Simulation summary

Compound & Space group & experiment & Functional & Volume [Å³ per atom] \\
\hline
FeNi2Zn & Pmma & - & r2SCAN & 11.5 \\
AlSbO$_{4}$ & P2/c, #13 & - & r2SCAN & 10.0 \\
CoPt$_{2}$Sn$_{3}$Te$_{3}$ & Pca2$_{1}$, #29 & - & r2SCAN & 22.7 \\
VO(AsO4) & Cc & VO(AsO4) (P21/c): volume = 11.92 Å³/atom (298 K, diffraction) & r2SCAN+rVV10 & 12.1 \\
Hf$_{3}$SiN & Cmcm, #63 & - & r2SCAN & 15.8 \\
Ba$_{2}$PdAu$_{2}$ & Cmcm, #63 & - & r2SCAN & 29.7 \\
LiAlSiO4 & Pnma & LiAlSiO4 (Pna21): volume = 11.54 Å³/atom (diffraction) & r2SCAN & 9.0 \\
Pt$_{5}$GaAs & P4/mmm, #123 & - & r2SCAN & 15.7 \\